Calculated properties

intermetallic LaZnSn (P-6m2) | r2SCAN meta-GGA | volume 26 Å³/atom
YAsSe (Pnma) | r2SCAN meta-GGA | volume 22 Å³/atom
C4H7N5 (Cm) | HSE06+D3 | volume 9 Å³/atom
Li5Bi6 (Immm) | r²SCAN+rVV10 | volume 25 Å³/atom
SrNb2O6 (strontium niobium oxide) (Pmc21) | r2SCAN meta-GGA | volume 14 Å³/atom; vs experimental value: SrNb2O6 (P21/c): volume = 13.18 Å³/atom (diffraction)
SrAu2Si2 (strontium gold silicide) (I4/mmm) | DFT (PBEsol) | volume 20 Å³/atom; vs experimental value: volume = 19.36 Å³/atom (diffraction)
Mg4HgO5 (R-3m) | r2SCAN meta-GGA | volume 11 Å³/atom
Sr2ZrSi3O10 (P-1) | r2SCAN meta-GGA | volume 12 Å³/atom
ThRhP (thorium rhodium phosphide) (I41md) | r2SCAN meta-GGA | volume 20 Å³/atom
layered hexagonal AlN | r²SCAN+rVV10 | volume 10 Å³/atom; vs experimental value: AlN (P63mc): volume = 10.43 Å³/atom (diffraction)
CuFeS2 (copper iron sulfide) (I-42d) | HSE06 hybrid DFT | volume 19 Å³/atom; vs experimental value: volume = 18.22 Å³/atom (diffraction)
Na2TeO3 (Cc) | r2SCAN meta-GGA | volume 15 Å³/atom; vs experimental value: Na2TeO3 (P21/c): volume = 14.67 Å³/atom (diffraction)
ilmenite-type LiTaO3 | PBE0 | volume 11 Å³/atom; vs experimental value: LiTaO3 (R3c): volume = 10.56 Å³/atom (diffraction)
NaLiCO3 (P-62m) | HSE06+D3 | volume 11 Å³/atom; vs experimental value: NaLiCO3 (P1): volume = 10.78 Å³/atom (295 K, diffraction)
intermetallic CoPtBe2 (Fm-3m) | DFT (PBEsol) | volume 10 Å³/atom
La2C3 (I-43d) | r2SCAN meta-GGA | volume 17 Å³/atom; vs experimental value: volume = 17.14 Å³/atom (diffraction)
SrCaInN (strontium calcium indium nitride) (Cmcm) | DFT (PBEsol) | volume 24 Å³/atom
LiInPo2 (I-42d) | r²SCAN+rVV10 | volume 36 Å³/atom
KLiO (potassium lithium oxide) (P63/mmc) | B3LYP | volume 14 Å³/atom
CuScS2 (copper scandium sulfide) (P3m1) | r²SCAN+rVV10 | volume 18 Å³/atom; vs experimental value: volume = 18.40 Å³/atom (diffraction)
TiTaRu2 (Fm-3m) | r2SCAN meta-GGA | volume 15 Å³/atom
Al3Si5P2 (I-4m2) | r2SCAN meta-GGA | volume 21 Å³/atom
HfOCl2 (P21/m) | r²SCAN+rVV10 | volume 19 Å³/atom
Sr2AgPI2 (P63/mmc) | r2SCAN meta-GGA | volume 34 Å³/atom